AlIn2N4Sc (Amm2, no. 38), P = 10 GPa
functional: WC
calculated energy gap: 1.4 eV

Au3Rh2 (I4/mmm, no. 139)
functional: HSE06
calculated energy gap: 0.0 eV

KO6Rb (C2/m, no. 12)
functional: HSE06
calculated energy gap: 0.0 eV

HgNaS4Sb (I-4, no. 82)
functional: GAM
calculated energy gap: 1.9 eV

Ni2W (Immm, no. 71), (001)-plane biaxial strain: +2%
functional: PBEsol
calculated energy gap: 0.0 eV

AlInSe3 (C2/m, no. 12), P = 6 GPa
functional: r2SCAN0
calculated energy gap: 1.9 eV

scheelite GeHfO4, uniaxial [100] strain of +2.4%
functional: MN15
calculated energy gap: 8.1 eV

InOSr3 (Pm-3m, no. 221)
functional: WC
calculated energy gap: 0.0 eV

TiIrPt2 (P4/mmm)
functional: HSE12s
calculated energy gap: 0.0 eV

K2CdSnS4 (I-42m), +0.5% biaxial strain in the (110) plane
functional: TASK
calculated energy gap: 3.5 eV
experiment: unstrained K2CdSnS4 (monoclinic): band gap 2.2 eV

BiHgLaO (P4/nmm, no. 129)
functional: r2SCAN
calculated energy gap: 0.0 eV

BaHgSe2 (Amm2, no. 38), uniaxial [100] strain of +1%
functional: LDA
calculated energy gap: 1.2 eV
experiment: unstrained BaHgSe2 (Pmc21): band gap 1.56 eV (optical diffuse reflectance spectroscopy)

Li3NbS3Te (R3m, no. 160), (0001)-plane biaxial strain: -2%
functional: r2SCAN
calculated energy gap: 2.5 eV

HIrS2 (P3m1, no. 156)
functional: PBEsol
calculated energy gap: 1.3 eV

AgAcPb2Se4 (I4/mmm)
functional: r2SCAN
calculated energy gap: 1.0 eV

L21 AlFe2Ta
functional: rSCAN
calculated energy gap: 0.7 eV

GeV5 (Cmmm, no. 65)
functional: HSE06
calculated energy gap: 0.0 eV

Mg2SiO4 (I-42d)
functional: PBEsol
calculated energy gap: 4.6 eV
experiment: Mg2SiO4 (forsterite, Pnma): band gap 8.8 eV

CHf3Si (Cmcm, no. 63)
functional: r2SCAN+rVV10
calculated energy gap: 0.0 eV

AgCo3Ru2 (P4/mmm, no. 123)
functional: r2SCAN
calculated energy gap: 0.0 eV

MgS2Zn (P3m1, no. 156), P = 8 GPa
functional: HSE06
calculated energy gap: 4.0 eV

RhV2 (Fd-3m, no. 227), keeping the Fe2Rh lattice
functional: r2SCAN+SOC
calculated energy gap: 0.0 eV

O6SbScZn2 (R3, no. 146)
functional: DD-RSH-CAM
calculated energy gap: 6.0 eV

Cu2ZnZr (Fm-3m, no. 225)
functional: HSEsol
calculated energy gap: 0.0 eV

AsBaLi (P6_3/mmc, no. 194)
functional: HSE03
calculated energy gap: 1.4 eV

Sn (I4/mmm, no. 139)
functional: WC
calculated energy gap: 0.0 eV
experiment: Sn (α, Fd-3m): band gap 0.0 eV (0 K)

Cu2InSb2 (P-3m1), on the lattice of Zn2InSb2
functional: OFR2
calculated energy gap: 0.0 eV

Ba3Lu4O9 (R3, no. 146)
functional: HSE06
calculated energy gap: 5.0 eV
experiment: band gap 5.64 eV (powder, diffuse reflectance)

BiClS2Sr (C2/m, no. 12)
functional: r2SCAN+D4
calculated energy gap: 2.2 eV

Gd2In (P6_3/mmc, no. 194)
functional: HSE06
calculated energy gap: 0.0 eV

NbRu2 (Fd-3m, no. 227)
functional: HSE12
calculated energy gap: 0.0 eV

C2VW (R-3m, no. 166)
functional: HISS+SOC
calculated energy gap: 0.0 eV